Simulation summary

| Formula | Space group | Case | Theory | Remark | Result | measured |
|---|---|---|---|---|---|---|
| FeBiO₄ | #88 | at 1.5 GPa | HSE06 hybrid DFT | doubtful: the run may have ended in a false, metastable or unconverged electronic or spin state | total magnetic moment per atom 0.51 Bohr magnetons per atom | - |
| niobium(IV) sulfide (NbS₂) | #166 | +3% uniaxial strain along [1-100] | r2SCAN+D3(BJ) | - | a 3.440 Å; unit-cell parameter c 18.05 Å; D_calc 4.309 g/cm³; mean nearest-neighbour (NN) spacing 2.475 Å; distance from sulfur to the closest atom in its first coordination shell 2.475 Å; longest S–X distance (X = first-shell neighbor) 2.490 Å | unstrained NbS2 (phase not stated): density 4.6 g/cm³ |
| Sr₂CuAuO₄ | #12 | - | M06-HF | - | calculated lowest direct band-gap energy E_dir 9.221 eV | - |
| Ba3NiO4 | R-3c | - | HSEsol | - | maximum local spin moment 1.473 μ_B | - |
| KAuCl4 | P21/c | +2.4% uniaxial strain along [010] | DFT (PBEsol) | - | average electron effective mass 0.91 m_e | - |
| CdSnCl6 | R-3 | - | DD-r2SCANH | - | calculated lowest direct band-gap energy E_dir 4.362 eV | - |
| C15 ZrFe2 | Fd-3m | - | DFT (PBEsol) | - | average DOS within approximately ±0.2 eV of the Fermi level 0.892 states/eV per atom; spin polarization ratio near the Fermi energy -19.23 %; maximum local spin moment 1.710 μ_B | ordered moment 1.56 μB (MgCu2 type, for Fe) |
| BaFeRhO₆ | #149 | at 4.5 GPa | HSE06 hybrid DFT | doubtful | maximum local spin moment 2.675 μ_B | - |
| C₇H₈O₂Te | #2 | - | HSE06+D3 | doubtful | direction-averaged hole mass mh (harmonic mean) 2.354 m_e | - |
| NiAuCu₃In | #156 | - | r2SCAN meta-GGA | - | average DOS within approximately ±0.2 eV of the Fermi level 0.407 states/eV per atom | - |
| KLaTi2O6 | Amm2 | - | DFT (PBEsol) | - | volume 11.8 A^3/atom | - |
| BaAg₂ | #74 | on the lattice of BaZn2 | MACE-MPA-0 (machine-learned potential) | - | bulk modulus 46 GPa | - |
| IrPtNi₂Al₄ | #107 | - | MACE-MPA-0 (machine-learned potential) | without LO-TO splitting | top zone-centre optical mode 329 1/cm | - |
| ZrTl₆ | #225 | on the lattice of ZrIn6 | DFT-LDA | - | bulk modulus 95 GPa | - |
| YLuCr₂O₈ | #119 | spins ferromagnetic | r2SCAN meta-GGA | - | average DOS within approximately ±0.4 eV of the Fermi level 0.358 states/eV per atom; spin polarization ratio near the Fermi energy 99.95 %; maximum local spin moment 1.030 μ_B | - |
| GaAlPAs | #25 | - | HSE06 hybrid DFT | - | a 3.940 Å; b-axis lattice constant 3.940 Å; unit-cell parameter c 5.569 Å; D_calc 3.891 g/cm³; mean nearest-neighbour (NN) spacing 2.398 Å | - |
| Zn₂Ga₃AlO₈ | #166 | +3.6% shear strain between [1-100] and [0001] | MACE-MPA-0+D3(BJ) (machine-learned potential) | - | elastic strain energy 2.945 meV atom⁻¹; shear stress 2.543 GPa | - |
| LaRhP | P63/mmc | - | HSE06 hybrid DFT | - | calculated band gap Eg 0.00 eV | LaRhP (I41md): band gap 0 eV (a metal, no gap) |
| Ta₃W₆Mo₂ | #12 | - | HSE06 hybrid DFT | - | average DOS within approximately ±0.4 eV of the Fermi level 0.353 states/eV per atom | - |
| Ti2ZrRuN4 | P-6m2 | - | HSE06 hybrid DFT | - | average DOS within approximately ±0.2 eV of the Fermi level 0.574 states/eV per atom | - |
| Re2S3Se | R3m | - | rVV10 | - | volume 19.1 A^3/atom | - |
| SrAg3Al2 | P6/mmm | +3% uniaxial strain along [0001] | MACE-MPA-0 (machine-learned potential) | - | volume 21.6 A^3/atom | - |
| TiCrN | #129 | - | HSE06 hybrid DFT | - | elastic constant C33 510.5 GPa; elastic constant C44 149.9 GPa; VRH Poisson's ratio 0.245; longitudinal sound speed in the polycrystalline material 9.235 km s⁻¹; speed of sound (shear waves, polycrystal) 5.364 km s⁻¹; elastic Debye temperature θD 820.1 K | - |
| La₄IrO₇ | #12 | at 8 GPa | r2SCAN meta-GGA | - | longest O–X distance (X = first-shell neighbor) 2.480 Å; ΔV/V -5.679 % | - |
| V₆PdGa | #200 | on the lattice of Cr6PdGa | DFT (PBEsol) | - | average DOS within approximately ±0.2 eV of the Fermi level 1.598 states/eV per atom | - |
| Ti4PbSb | P-6m2 | - | mBEEF | - | average DOS within approximately ±0.2 eV of the Fermi level 1.053 states/eV per atom | - |
| Li6PO5I | F-43m | +3% biaxial strain in the (001) plane, other dimensions held | DD-PBE0 | - | calculated band gap Eg 7.89 eV | - |
| TaRu₂Al₂Ge | #139 | - | DFT-LDA | - | calculated band gap Eg 0.00 eV | - |
| galena (lead monosulfide) | - | -0.5% biaxial strain in the (110) plane | AM05 | - | volume 26.2 A^3/atom | unstrained PbS (Fm-3m): volume 26.06 Å³/atom (250 K, diffraction) |
| Sr₂FeAsO₆ | #87 | spins ferromagnetic | HSE06 hybrid DFT | - | optical absorption threshold at 10 per micron 3.761 eV; reflectance R at λ = 589 nm 15.51 %; refractive index n (λ = 589 nm) 2.299; 589 nm extinction coefficient 0.000; refractive index n (λ = 193 nm) 1.948; 193 nm extinction coefficient 0.614 | - |
| Cd2Al3GaTe8 | C2 | - | HSE06 hybrid DFT | - | average electron effective mass 0.19 m_e | - |
| NbVN₂ | #43 | - | MS2 | doubtful: it includes the strain energy of another functional's geometry | energy relative to the Imm2 ordering 6.441 meV atom⁻¹ | - |